LDA run on Ti4RhCu3 (P4mm) finished: atomic volume = 13.6 Å³/atom
SevenNet-0 (machine-learned potential) run on PbSi2CGe2 (Cm) finished: atomic volume = 21.4 Å³/atom
PBEsol run on ScAuGe (P63mc), +1% [11-20] uniaxial strain finished: atomic volume = 18.3 Å³/atom; vs measured: unstrained ScAuGe (P63mc): volume 18.34 Å³/atom (diffraction)
HSE06 run on CuBiIn4 (P4/mmm) finished: atomic volume = 26.7 Å³/atom